- ordered Si0.5Ge0.5 (space group #187), -0.8% [11-20] uniaxial strain: HSEsol calculated band gap 0.57 eV; vs expt.: Si0.5Ge0.5 (alloy, amorphous): optical gap 1.43 eV (film, hydrogenated a-Si,Ge:H, about 50 at.% Ge, magnetron sputtered, Tauc plot)
- La2O2Te (space group #139), -2% equibiaxial strain in (001): HSE06 calculated band gap 2.88 eV
- ordered SnS0.125Se0.375Te0.5 (space group #12), same cell size and shape as Pb8SSe3Te4: PBEsol calculated band gap 0.00 eV
- AuHO (space group #39): HSE06 calculated band gap 1.25 eV
- ordered Mg0.5Cd0.25Hg0.25Te (space group #8), -0.75% equibiaxial strain in (001): HSE06@PBE calculated band gap 1.79 eV
- Mo2SSe2Te (space group P3m1), -1.5% biaxial strain in the (0001) plane: GW (G0W0@PBE) (remark: doubtful) calculated band gap 0.49 eV
- epsilon-FeSi: PBEsol (remark: doubtful: the gap is so narrow that the bands may be crossed or inverted) calculated band gap 0.13 eV; vs expt.: band gap 0.07 eV (cubic B20, single crystal, 10 K, infrared reflectivity with Kramers-Kronig analysis)
- Co2In5Zr4 (space group #10), -1.5% equibiaxial strain in (001): PBE calculated band gap 0.00 eV
- C3GeSi4 (space group #215), -2% [111] uniaxial strain: r²SCAN calculated band gap 0.00 eV
- HfO2 (space group Pca21), +3% biaxial strain in the (001) plane, other dimensions held: HSE06@PBE calculated band gap 6.30 eV; vs expt.: unstrained HfO2 (phase not stated): band gap 5.8 eV (approximate value)
- ordered Sn0.25Ge0.75Se (space group #6), uniaxial [010] strain of -3.6%, laterally clamped: LDA (remark: doubtful: the gap is so narrow that the bands may be crossed or inverted) calculated band gap 0.14 eV
- GaY3N4 (space group P3m1): PBE calculated band gap 0.82 eV
- GaN3Sc2 (space group #71), +1.2% [100] uniaxial strain: revPBE calculated band gap 0.89 eV
- Ba2ZrTiO6 (space group Pmm2), +0.8% uniaxial strain along [100]: PBEsol calculated band gap 2.32 eV; vs expt.: unstrained Ba2ZrTiO6 (alloy, Pm-3m): band gap 3.3 eV (diffuse reflectance)
- zinc-blende InP (space group F-43m), +3% biaxial strain in the (001) plane, other dimensions held: PBEsol calculated band gap 0.19 eV; vs expt.: unstrained InP (F-43m): band gap 1.42 eV
- BaTiO3 (space group Amm2): PBEsol calculated band gap 2.33 eV; vs expt.: BaTiO3 (phase not stated): band gap 3.41 eV (polycrystal, thermal gap extrapolated to 0 K from high-temperature redox enthalpies, high-temperature equilibrium conductivity)